Computed values

Calculations on rhombohedral bismuth indium sulfide (BiInS<sub>3</sub>) (R3m, No. 160) with PET-OMat-S+D3(BJ) (machine-learned potential) yield a volume of 23.7 Å^3/atom. Calculations on hexagonal Y-Ni-Ag-Al compound Y<sub>3</sub>Ni<sub>2</sub>AgAl<sub>3</sub> (P-62m, No. 189) with r2SCAN yield a volume of 19.1 Å^3/atom. Calculations on K2CdSiTe4 (Fmm2) (+1.5% biaxial strain in the (010) plane) with DD-PBE0+SOC yield a calculated lowest direct bandgap of 1.426 eV. With PBEsol, we obtain for monoclinic Fe-Pt-Co-Ni compound Fe<sub>2</sub>Pt<sub>2</sub>CoNi<sub>2</sub> (C2/m, No. 12) a theoretical density of 13.24 g/cm³, a ⟨d<sub>NN</sub>⟩ of 2.531 Å, a unit-cell parameter a of 8.155 Å, a lattice parameter b of 3.647 Å, a unit cell dimension c of 5.772 Å and a β angle of the conventional unit cell of 97.77 degrees. Calculations on rhombohedral Li<sub>2</sub>Lu<sub>2</sub>Pd<sub>2</sub>PbSi (R3m, No. 160) with r2SCAN yield a θ<sub>D</sub> from elastic constants of 270.9 K. Calculations on Hf2RhZn3 (P4mm) with r2SCAN yield a power reflection coefficient at 589 nm of 56.78 %, a refractive index at a wavelength of 589 nm of 2.830, an extinction coefficient k at 589 nm of 3.395, a refractive index at a wavelength of 193 nm of 1.232 and an extinction coefficient k at 193 nm of 2.457. With MACE-MPA-0 (machine-learned potential), we obtain for monoclinic calcium lead aluminum oxide (CaPbAl<sub>2</sub>O<sub>5</sub>) (Cm, No. 8) a volume of 12.4 Å^3/atom. With r2SCAN, we obtain for PtCu3Al6 (P3m1) (-1.2% biaxial strain in the (0001) plane) a density of states N(E) averaged over approximately E<sub>F</sub> ± 0.2 eV of 0.255 states/eV per atom, a strain energy of 3.927 meV atom⁻¹ and a mean in-plane stress σ<sub>∥</sub> (positive = tensile) of -3.516 GPa. With EAM (force field), we obtain for tetragonal Co-Pd-Ni-Fe compound CoPd<sub>4</sub>Ni<sub>2</sub>Fe (P4mm, No. 99) a bulk modulus of 169 GPa. Calculations on triclinic C<sub>7</sub>H<sub>5</sub>I<sub>2</sub>NO<sub>2</sub> (P-1, No. 2) with HSE06+D3(BJ) (remark: doubtful) yield a conduction-band effective mass of 5.78 mₑ. Calculations on AgAu2In (Cmc21) with PBEsol yield a theoretical density of 14.07 g/cm³, a ⟨d<sub>NN</sub>⟩ of 2.807 Å, a unit-cell parameter a of 2.961 Å, a lattice parameter b of 10.63 Å, a unit cell dimension c of 9.248 Å and a mean bond length between the In site and its 13 nearest neighbours of 3.016 Å. Calculations on tetragonal cobalt platinum palladium silicide (Co<sub>2</sub>PtPdSi<sub>2</sub>) (P-4m2, No. 115) with r2SCAN yield a volume of 13.6 Å^3/atom. With r2SCAN-L, we obtain for Mo4Fe (I4/m) a net magnetization of 0.48 μ_B/atom. Calculations on Ti2WMoS8 (Imm2) with r2SCAN+D3(BJ) yield a density of states N(E) averaged over approximately E<sub>F</sub> ± 0.4 eV of 0.275 states/eV per atom. Calculations on cubic scandium tin oxide (Sc<sub>3</sub>SnO) (Pm-3m, No. 221) with PBEsol yield an enthalpy of formation of -1.63 eV/atom. With PBEsol, we obtain for Nb2CoZn (P4/mmm) (remark: without LO-TO splitting) a highest-frequency Γ mode without LO–TO splitting of 220 cm-1. With MACE-MPA-0 (machine-learned potential), we obtain for tetragonal cobalt palladium silicide (Co<sub>2</sub>PdSi<sub>2</sub>) (P4/mbm, No. 127) (+2.4% biaxial strain in the (100) plane, other dimensions held) a strain energy of 16.13 meV atom⁻¹ and a mean in-plane stress σ<sub>∥</sub> (positive = tensile) of 8.566 GPa. Calculations on rhombohedral strontium lutetium hafnium oxide (SrLu<sub>2</sub>HfO<sub>6</sub>) (R-3, No. 148) with r2SCAN yield a hole eff. mass (directional harmonic avg.) of 3.257 mₑ, a G<sub>H</sub> of 66.02 GPa, a VRH-averaged elastic modulus E of 168.6 GPa, an elastic stiffness c11 of 252.3 GPa and an elastic stiffness c12 of 106.1 GPa. Calculations on tetragonal Ti-W-Al compound Ti<sub>3</sub>WAl<sub>2</sub> (P4/mmm, No. 123) with PET-OMat-S (machine-learned potential) yield an enthalpy of formation of -0.31 eV/atom. With r2SCAN+D3(BJ), we obtain for orthorhombic S<sub>8</sub>O (Pca2<sub>1</sub>, No. 29) (at 2 GPa) a distance from S to its farthest first-shell neighbor of 2.212 Å and a volume change of -10.98 %. Calculations on LaPtPb2Si (I4mm) (+1.2% uniaxial strain along [110]) with OFR2 yield a density of states N(E) averaged over approximately E<sub>F</sub> ± 0.2 eV of 0.302 states/eV per atom. With HSE06+D3, we obtain for monoclinic C<sub>16</sub>H<sub>11</sub>BrO (P2<sub>1</sub>/c, No. 14) a volume of 10.6 Å^3/atom. In the lab, C16H11BrO (P21/c) shows a volume of 10.64 Å³/atom (153 K, diffraction). Calculations on tetragonal Zr-Nb-Mn compound ZrNbMn<sub>2</sub> (I4<sub>1</sub>/amd, No. 141) (spins alternating (110) planes) with r2SCAN yield a net magnetization of 0.00 μ_B/atom. With SevenNet-l3i5 (machine-learned potential), we obtain for TiMoCo10 (R-3) a G<sub>H</sub> of 66.82 GPa, a VRH-averaged elastic modulus E of 179.9 GPa, an elastic stiffness c11 of 296.8 GPa, an elastic stiffness c12 of 182.3 GPa, an elastic stiffness c13 of 117.3 GPa and an elastic stiffness c33 of 328.9 GPa. Calculations on triclinic Pd-Au-Ag-Hg compound Pd<sub>2</sub>Au<sub>5</sub>AgHg (P-1, No. 2) (P-1 order with 100% unlike pairs) with r2SCAN yield a density of states N(E) averaged over approximately E<sub>F</sub> ± 0.4 eV of 0.319 states/eV per atom and a configurational energy (Cm ordering taken as zero) of -0.042 meV atom⁻¹. With PBEsol, we obtain for trigonal Nb-Al-Mo compound Nb<sub>4</sub>Al<sub>3</sub>Mo<sub>2</sub> (P-3m1, No. 164) a density of states N(E) averaged over approximately E<sub>F</sub> ± 0.2 eV of 0.804 states/eV per atom, an elastic stiffness c11 of 238.9 GPa, an elastic stiffness c12 of 180.6 GPa, an elastic stiffness c13 of 118.3 GPa, an elastic stiffness c33 of 306.4 GPa and an elastic stiffness c44 of 36.56 GPa. Calculations on trigonal TaMo<sub>2</sub>Se<sub>2</sub>Te<sub>4</sub> (P3m1, No. 156) with HSE06 yield a calculated band gap of 0.00 eV. Calculations on tetragonal strontium rhodium phosphide (SrRh<sub>4</sub>P<sub>3</sub>) (P4/mmm, No. 123) with r2SCAN yield a density of states N(E) averaged over approximately E<sub>F</sub> ± 0.2 eV of 0.325 states/eV per atom. Calculations on rhombohedral yttrium aluminum nitride (YAl<sub>3</sub>N<sub>4</sub>) (R3m, No. 160) with TASK yield a calculated lowest direct bandgap of 3.954 eV. Calculations on tetragonal Hf-Mo-Cu compound Hf<sub>5</sub>MoCu<sub>2</sub> (I4/mmm, No. 139) with vdW-DF-C09 yield a density of states N(E) averaged over approximately E<sub>F</sub> ± 0.2 eV of 1.078 states/eV per atom. Calculations on AlGaTa2O8 (Cm) with r2SCAN (remark: doubtful) yield a conduction-band effective mass of 1.37 mₑ. With r2SCAN+rVV10, we obtain for cubic Co-Cu compound CoCu<sub>3</sub> (Pm-3m, No. 221) a net magnetization of 0.43 μ_B/atom.